Simulation summary

* CaV2O6 (calcium vanadium oxide) (C2/m), Ta(Ca), 25% Ta-doped: GAM (remark: doubtful: the moment doesn't fit the electron count, so bands are partly filled on this k-mesh) computed maximum gap around the Fermi energy 2.139 eV, computed E_gap (HOMO-LUMO) 0.000 eV
* Cd3ZnO4 (cadmium zinc oxide) (Cmmm): LC-ωPBE computed maximum gap around the Fermi energy 5.999 eV, computed E_gap (HOMO-LUMO) 5.999 eV [lab value: Cd3ZnO4 (alloy, Fm-3m): optical gap 2.8 eV]
* YBiO2I2 (P4mm), neutral Bi interstitial, 24-atom cell: HSE06+D3(BJ) (remark: doubtful) computed maximum gap around the Fermi energy 0.891 eV
* UO2F2, H substituting for F in a sheet, 1 in 14: BEEF-vdW computed maximum gap around the Fermi energy 2.303 eV, computed E_gap (HOMO-LUMO) 2.303 eV